Simulation summary

Mg$_{2}$In$_{3}$Sn$_{3}$ (Pmmm) / DFT (r2SCAN) / average Bader volume of Mg: 8.5 Å^3 / average Bader volume of In: 27.5 Å^3 / average Bader volume of Sn: 33.5 Å^3
CuScSn$_{2}$S$_{5}$ (Cmc2$_{1}$) / DFT (r2SCAN) / occupation n_3p per S atom: 4.7 / mean energy of the filled sulfur 3p states measured from the valence band edge: -3.38 eV
Ag3TcI2Cl6 (C2/m) / r2SCAN+rVV10 / V/N: 25.4 A^3/atom
Ba$_{2}$PdAu (P4/mmm) / DFT (r2SCAN) / interband ε$_{2}$ at 3 eV: 8.1 / interband ε$_{2}$ at 5 eV: 6.3
epsilon-FeSi (P213) / DFT (r2SCAN) / compression modulus: 197 GPa [experiment: bulk modulus 184.7 GPa (B20, powder, 300 K, X-ray diffraction in diamond anvil cell)]
SrY$_{2}$O$_{4}$ (Fd-3m) / hybrid DFT (HSE06) / computed band gap: 5.28 eV [experiment: SrY2O4 (Pnma): band gap 6.1 eV (vacuum-ultraviolet reflectance)]
Sr3TaN3 (P63/m) / DFT (r2SCAN) / elastic modulus c$_{11}$: 82.1 GPa / elastic modulus c$_{12}$: 66.2 GPa / elastic modulus c$_{13}$: 38.1 GPa / elastic modulus c$_{33}$: 121 GPa / elastic modulus c$_{44}$: 41.0 GPa
Li4ICl3 (Pmn21) / DFT (r2SCAN) / E$_{form}$: -1.89 eV/atom